Computed values

Formula; Symmetry; System; Theory; Remark; Result; lab value
Gd3ScO; Pm-3m, #221; under 4.5 GPa; HSE06; "not the ground state; without LO-TO splitting"; highest-frequency Γ mode without LO–TO splitting 298 1/cm; -
alpha-cristobalite silicon dioxide; -; +2% [001] uniaxial strain; r2SCAN; -; "strain energy 0.785 meV atom⁻¹; uniaxial stress σ (positive in tension) 0.878 GPa"; -
CrRu2; I4/mmm, #139; -; r2SCAN; -; formation enthalpy 0.25 eV/atom; -
ZnAu2GeS2Se2; C2, #5; -; HSE06; -; theoretical min. direct gap 1.460 eV; -
CaSc2In3; P4/mmm, #123; -; optB86b-vdW; doubtful: it includes the strain energy of another functional's geometry; formation enthalpy -0.46 eV/atom; -
TiZr2S3Se3; P3m1, #156; -; SCAN; doubtful; me* 0.88 m₀; -
TaWSe3Te; P3m1; +4.5% shear strain between [0001] and [1-100]; r2SCAN+D3(BJ); without LO-TO splitting; highest-frequency Γ mode without LO–TO splitting 294 1/cm; -
fluorite-type barium difluoride; -; relaxed from the fluorite structure; PET-OMAD-S (machine-learned potential); -; volume per atom 19.4 Å³ per atom; volume 19.86 Å³/atom (diffraction)